Simulation summary

Sn3SiC2 (space group P3m1) (at 3 GPa) was studied in GGA-PBEsol, where its V/N equals 18.4 Å^3/atom. Within MACE-MPA-0+D3(BJ) (machine-learned potential), TaScO4 (space group P-4m2, No. 115) is found to have a V/N of 10.5 Å^3/atom. Within LDA, rhombohedral MoS2 is found to have a V/N of 16.8 Å^3/atom. In experiments on it, the volume is 17.61 Å³/atom (diffraction). Cu3AgO2 (space group Cmce, No. 64) was studied in PET-OMAD-S (machine-learned potential), where its V/N equals 13.8 Å^3/atom.